First-principles data

At the r2SCAN meta-GGA level, orthorhombic TlSr7Mg16O24 [Fmmm] shows a volume per atom of 12.2 Å3/atom. According to HSE06 hybrid DFT, rhombohedral La4Ti3O12 [R-3] has a volume per atom of 12.2 Å3/atom. Measurements on it find a volume of 12.33 Å³/atom (diffraction). According to r2SCAN+rVV10, orthorhombic MoRuP [Pnma] (NSP calculation) has a volume per atom of 13.3 Å3/atom. At the r2SCAN meta-GGA level, orthorhombic Pd4AlSi [Pmc21] shows a volume per atom of 14.3 Å3/atom. According to r2SCAN+rVV10, chalcopyrite ZnSiAs2 [I-42d] has a volume per atom of 21.2 Å3/atom. At the r2SCAN+rVV10 level, Ti8Sn [Cmcm] shows a volume per atom of 17.6 Å3/atom. At the r2SCAN meta-GGA level, rhombohedral Ba3(PO4)2 [R-3m] (NSP calculation) shows a volume per atom of 14.7 Å3/atom. Measurements on Ba3(PO4)2 (R-3m) find a volume of 14.54 Å³/atom (diffraction). According to r2SCAN+U, double perovskite Ca2CrWO6 has a volume per atom of 11.4 Å3/atom. According to r2SCAN meta-GGA, orthorhombic BaSnS3 [Pnma] has a volume per atom of 24.9 Å3/atom. At the PBE0 level, tetragonal BaO2 [I4/mmm] shows a volume per atom of 16.5 Å3/atom. Measurements on BaO2 (I4/mmm) find a volume of 16.33 Å³/atom (diffraction). According to HSE06 hybrid DFT, KNaLaNbO5 [P4/nmm] has a volume per atom of 15.5 Å3/atom. As measured, it has a volume of 15.55 Å³/atom (diffraction). At the r2SCAN meta-GGA level, tetragonal HoFe2Si2 [I4/mmm] shows a volume per atom of 15.4 Å3/atom. At the HSE06 hybrid DFT level, pyrochlore Bi2Sn2O7 shows a volume per atom of 13.5 Å3/atom. At the r2SCANh level, MnSn7O16 [Immm] shows a volume per atom of 11.6 Å3/atom. At the r2SCAN meta-GGA level, CsCl-type LaIn shows a volume per atom of 31.0 Å3/atom. At the r2SCAN+rVV10 level, cubic Cd32AsTe31 [P-43m] (NSP calculation) shows a volume per atom of 34.4 Å3/atom.